DFT results

| Compound | Symmetry | System | expt. | Functional | Remark | Result |
|---|---|---|---|---|---|---|
| Heusler TaRu<sub>2</sub>Al | - | - | - | r²SCAN | doubtful | density of states within about 0.2 eV of the Fermi energy 0.015 states/eV per atom |
| Sn<sub>4</sub>S<sub>2</sub>TeSe | Pm | - | - | rVV10 | - | length of lattice vector a 4.700 Å; unit-cell edge length b 4.224 Å; lattice constant c 11.72 Å; ρ 5.321 g/cm^3; mean nearest-neighbour distance 2.749 Å; conventional-cell β 90.18 ° |
| K<sub>3</sub>Mo<sub>2</sub>OBr<sub>10</sub> | I4/mmm | - | - | GGA-PBEsol | - | ρ 3.858 g/cm^3; mean nearest-neighbour distance 2.587 Å; length of lattice vector a 7.300 Å; lattice constant c 18.16 Å; first-shell ⟨d⟩ at the Mo site 1.845 Å |
| cubic CsPbCl<sub>3</sub> | - | biaxially strained by -1.6% in the (001) plane | unstrained CsPbCl3 (Pm-3m): volume = 35.22 Å³/atom (diffraction) | GGA-PBE | - | volume per atom 37 Å³/atom |
| ordered AlP<sub>0.5</sub>Sb<sub>0.5</sub> | R3m | +3.6% [1-100]/[11-20] shear strain | - | GGA-PBE | without LO-TO splitting | highest Γ-point phonon frequency 405 1/cm |
| Ti<sub>4</sub>PtNi<sub>3</sub>Si<sub>4</sub> | Pm | (001) biaxial strain, ε<sub>∥</sub> = +2.4%, ε<sub>⊥</sub> = 0 | - | vdW-DF-cx | doubtful: the average over energy may be far from the value at the Fermi level itself, and can even change the other way | density of states within about 0.4 eV of the Fermi energy 0.564 states/eV per atom |
| SrMgF4 | Cmc21 | - | - | HSE06@PBE | - | calculated band-gap energy 8.8 eV |
| Au2PdInSn4 | P2/m | - | - | LAK | - | density of states within about 0.2 eV of the Fermi energy 0.403 states/eV per atom |
| Cd3Ga2SnO8 | Cm | -1.2% biaxial strain in the (001) plane | - | PBE+D3(BJ) | doubtful | hole conductivity effective mass (directional harmonic mean) 1.832 mₑ |
| Fe<sub>2</sub>CoNi | P2/m | -2% strain applied along the [010] axis | - | PET-OMat-S (machine-learned potential) | - | E<sub>strain</sub> 1.530 meV atom⁻¹; σ (uniaxial, tension positive) -1.871 GPa |
| MnMoGe<sub>2</sub> | P2<sub>1</sub> | - | - | GGA-PBE | - | net magnetic moment μ 0.6 μB per atom |
| Sn2SeO3 | R-3m | - | - | r2SCAN+rVV10 | - | conduction-band effective mass 0.27 mₑ |
| RbCuTe | P4/nmm | - | - | r2SCAN+D3(BJ) | - | volume per atom 28 Å³/atom |
| PdNiGeSi | Pmn21 | -0.8% biaxial strain in the (001) plane | - | GGA-PBEsol | - | longest center-to-vertex distance in the Ge coordination polyhedron 2.772 Å; out-of-plane strain normal to (001) 0.868 % |
| Hf2SnSiO8 | I-4m2 | -2.4% uniaxial strain along [110] | - | r²SCAN | - | E<sub>strain</sub> 2.895 meV atom⁻¹; σ (uniaxial, tension positive) -3.164 GPa |
| YSc<sub>2</sub>AlN<sub>4</sub> | I-4m2 | - | - | GGA-PBEsol | - | volume per atom 11 Å³/atom |